At the HISS level, the (110) face of Al4 Ni1 (#139) (thickness t = 3.9 Å) shows a theoretical band gap E<sub>g</sub> of 0.00 eV.

At the HSE06 level, Mg2ZnSnSe4 (I-42m) shows a theoretical band gap E<sub>g</sub> of 1.49 eV.

At the HSE12 level, NbPd5Si (Cmmm) shows a theoretical band gap E<sub>g</sub> of 0.00 eV.

According to LDA, the (110) face of Cu3 Ni1 (#123) (thickness t = 5.3 Å) has a theoretical band gap E<sub>g</sub> of 0.00 eV. Measurements on bulk Cu0.75Ni0.25 (alloy, Fm-3m) find a band gap of 0 eV (metallic, no gap).

According to HSE06, the (100) face of zircon-type YbVO<sub>4</sub> (thickness t = 3.5 Å) has a theoretical band gap E<sub>g</sub> of 4.18 eV. As measured, bulk YbVO4 (I41/amd) has a band gap of 3.79 eV (optical absorption).

According to r2SCAN, the (010) face of Au8 Hf2 Zn1 (#71) (thickness t = 9.8 Å) has a theoretical band gap E<sub>g</sub> of 0.00 eV.

According to MGGAC, the (110) face of Ga2 Y1 Zn4 (#65) (thickness t = 11.6 Å) has a theoretical band gap E<sub>g</sub> of 0.00 eV.

At the v2-sregTM level, the (110) surface of WSTe (F-43m) (9.0 Å film) shows a theoretical band gap E<sub>g</sub> of 0.00 eV.

According to HSEsol, C4 Si3 Ti1 (#8) has a theoretical band gap E<sub>g</sub> of 2.58 eV.

At the PBEsol+SOC level, a (0001)-oriented slab of Ba (approximately 14 Å thick, with Sr on the outermost Ba sites) shows a theoretical band gap E<sub>g</sub> of 0.00 eV.

At the MS0 level, the (110) face of Al1 Ga1 Sb2 (#122) (thickness t = 13.0 Å) shows a theoretical band gap E<sub>g</sub> of 0.87 eV.

At the MGGAC level, the (001) face of Sn1 Zr3 (#63) (thickness t = 5.1 Å) shows a theoretical band gap E<sub>g</sub> of 0.00 eV. Experiment gives bulk Sn1 Zr3 (A15, Pm-3n) a band gap of 0 eV (a metal, no gap).

At the HISS level, the (100) face of Sb1 Sc2 Se1 (#62) (thickness t = 16.9 Å) shows a theoretical band gap E<sub>g</sub> of 0.00 eV.

According to HSE06, the (010) face of Ag1 Au1 Ca4 N2 (#38) (thickness t = 5.3 Å) has a theoretical band gap E<sub>g</sub> of 0.00 eV.

According to HISS, the (100) surface of HfNb2Ga2 (P4/mbm) (14.0 Å film) has a theoretical band gap E<sub>g</sub> of 0.00 eV.

According to evGW0@PBEsol, Ag1 Cd1 Ge1 Li1 Se3 Te1 (#1) has a theoretical band gap E<sub>g</sub> of 1.43 eV.

According to HSE06, the (110) face of Sc5 Si2 Te2 (#64) (thickness t = 12.9 Å) has a theoretical band gap E<sub>g</sub> of 0.00 eV.

According to HSE03, the (0001) face of Am1 Cl3 (#176) (thickness t = 8.2 Å) (remark: doubtful) has a theoretical band gap E<sub>g</sub> of 1.92 eV.

At the PBEsol+DMFT level, the (10-10) surface of Y6FeSn2 (P-62m) (7.0 Å film) shows a theoretical band gap E<sub>g</sub> of 0.00 eV.

According to HISS+SOC, the (110) surface of Hf4TiZn5 (P4/mmm) (4.6 Å film) has a theoretical band gap E<sub>g</sub> of 0.00 eV.

According to HSE06, the (110) surface of ZrPdIn2 (P4/mmm) (9.1 Å film) has a theoretical band gap E<sub>g</sub> of 0.00 eV.

At the MS-B86bl level, a two-dimensional crystal of S4 Te1 Zr1 (#12) (thickness of 5 layers) shows a theoretical band gap E<sub>g</sub> of 1.21 eV.

At the N12 level, GaB2P3 (Imm2) shows a theoretical band gap E<sub>g</sub> of 0.68 eV.

At the HSE06 level, Ca5 Mg4 Y1 (#123) shows a theoretical band gap E<sub>g</sub> of 0.00 eV.

According to HISS, the (100) surface of K2PdS2 (Immm) (5.4 Å film) has a theoretical band gap E<sub>g</sub> of 0.00 eV.

At the DD-PBE0 level, Bi2TeSe2 (Cm) shows a theoretical band gap E<sub>g</sub> of 0.43 eV. Measurements on Bi2TeSe2 (alloy, R-3m) find a band gap of 0.25 eV (ARPES at 10-80 K).

According to r2SCAN, Al5GaP2As4 (C2) has a theoretical band gap E<sub>g</sub> of 0.00 eV.

According to HSE06, Hg1 P2 (#194) has a theoretical band gap E<sub>g</sub> of 0.26 eV.

At the rVV10 level, a sheet of CuV2F12 (P-1) (2 layers) shows a theoretical band gap E<sub>g</sub> of 0.75 eV.

According to HSE12s, the (110) face of Fe5 Pd1 Pt4 (#10) (thickness t = 9.2 Å) has a theoretical band gap E<sub>g</sub> of 0.00 eV.

According to r2SCAN, Al1 Ga1 Li2 Te4 (#7) has a theoretical band gap E<sub>g</sub> of 2.15 eV.

At the r2SCAN level, the (110) surface of In8Sn (I4/mmm) (6.8 Å film) shows a theoretical band gap E<sub>g</sub> of 0.00 eV.